First-principles data

| Formula | Space group | Case | experiment | Theory | Remark | Result |
|---|---|---|---|---|---|---|
| orthorhombic Mg2CdS3 (magnesium cadmium sulfide) | Fdd2 | (010) surface plane, 12.1 Å film | - | HSE06 | - | calculated bandgap energy 3.7 eV |
| triclinic HgZnC4N4Se4 | P1 | neutral native selenium interstitial, 28-atom cell | - | DD-r²SCANH | - | calculated maximum bandgap in the neighbourhood of the Fermi energy 4.254 eV; calculated occupied-unoccupied gap 4.254 eV |
| HfTaSe2Te2 | P2/m | Lu substituting for Hf, 1 in 4 | - | HSE06+D3(BJ) | - | DOS within ~0.4 eV of E_F 0.314 states/eV per atom |
| hexagonal NbIr3 intermetallic | P63/mmc | (0001) surface plane, 8.9 Å film | - | TM | doubtful: it includes the strain energy of another functional's geometry | surface energy σ 3.2 J/m^2 |
| orthorhombic CaGa2Al intermetallic | Pnma | (001) surface plane, 16.7 Å film | - | WC | - | electron work function 3.5 eV |
| rhombohedral SrCo6S8 (strontium cobalt sulfide) | R-3 | neutral vacant cobalt site, 30-atom cell, from the pure elements | - | SevenNet-l3i5 (machine-learned potential) | - | formation energy E_f 1.3 eV |
| monoclinic Ti8AlSb2 (titanium aluminum antimonide) | C2/m | (001) surface plane, 12.7 Å film | - | PET-MAD-S 1.6 (machine-learned potential) | - | surface energy σ 1.5 J/m^2 |
| tetragonal YNbO4 (101) | I41/a | 4.7 Å film | - | r2SCAN | - | average nearest-neighbor distance ⟨d_NN⟩ 1.913 Å; slab thickness between the outermost nuclei 4.026 Å; minimum interatomic distance 1.829 Å |
| NiAs-type BaO | P63/mmc | Rb substituting for Ba, 1 in 18 | undoped BaO (Fm-3m): band gap 3.95 eV | r2SCAN | - | calculated maximum bandgap in the neighbourhood of the Fermi energy 3.021 eV; calculated occupied-unoccupied gap 0.000 eV |
| Sn2GeS2Se4 | C2/m | V substituting for Sn, 1 in 6 | - | r²SCAN+D3(BJ)-ATM | - | substitution energy E_sub -0.6 eV |
| trigonal BiSF | P3m1 | two-dimensional (2D) nanosheet, 3 layers | - | HSE06+D3 | doubtful | VBM depth below vacuum 7.6 eV |
| Ti5V2C3 | R-3m | B substituting for C (site 1 of 2), 1 in 12 | - | HISS | doubtful: the cells may differ in a second way, such as a distortion that only some of them made, so their differences needn't come from the stated change | DOS within ~0.4 eV of E_F 0.462 states/eV per atom |
| orthorhombic TiTa6W5 intermetallic | Immm | neutral vacant tantalum site (next to 1 Ti and 7 W), 24-atom cell | - | r2SCAN | - | average displacement of first-nearest-neighbor atoms away from the defect site -0.097 Å; maximum atomic displacement in the host lattice 0.395 Å |
| Ti2TaW2N5 | P3m1 | neutral O interstitial, 40-atom cell, from the pure elements | - | r2SCAN | - | formation energy E_f 0.1 eV |
| TaW2MoP4 | P-6m2 | - | - | SevenNet-l3i5 (machine-learned potential) | - | ΔH_f -0.7 eV atom⁻¹ |
| HfAuZn4 | P6/mmm | (11-20) surface, 4.3 Å film | - | HISS | - | calculated bandgap energy 0.0 eV |